r2SCAN+rVV10 run on Na4InGa3Bi2Sb14 (Pm), (001) surface finished: E_surf = 0.48 J/m^2
DFT (r2SCAN) run on KBa5Hf5NbO18 (Pmmm) (remark: without LO-TO splitting) finished: highest phonon wavenumber at q = 0 (without LO–TO splitting) = 825 cm-1
r2SCAN+rVV10 run on rhombohedral PbFrF3 (R3m, rhombohedral) finished: ρ = 7.28 g cm⁻³, energy above the convex hull of competing phases = -9 meV atom⁻¹
DFT (r2SCAN) run on WGe2 (P6222) finished: V/N = 15.1 Å³ per atom
DFT (r2SCAN) run on Zn3Al (R-3m) finished: B_0 = 91 GPa
AMSET without the carriers' screening of phonons (r2SCAN's bands fitted to HSE06's, with spin-orbit coupling) run on Te5S (C2), temperature: 900, bands: hse06, carriers: electrons, doping: 19 finished: AMSET-calculated electron mobility μ_e at 900 K = 13 cm²/Vs, μ_e (AMSET, 900 K, second-best axis) = 12 cm²/Vs, relative contribution of polar optical phonons to electron scattering in the pure crystal at 900 K = 76 %, polar optical phonon scattering rate of electrons in the pure crystal at 900 K = 101.7 per ps, electron mobility at n = 10¹⁹ cm⁻³ and 900 K (AMSET) = 12 cm²/Vs, electrical conductivity σ calculated with AMSET for 10¹⁹ cm⁻³ electron doping at 900 K = 19 S/cm
DFT (r2SCAN) run on orthorhombic barium magnesium fluoride (Cmc2_1, orthorhombic) finished: V/N = 14.5 Å³ per atom [measured: volume 14.50 Å³/atom (200 K, diffraction)]
r2SCAN+rVV10 run on trigonal Hg2AsF6 (P321, trigonal) finished: B_0 = 21 GPa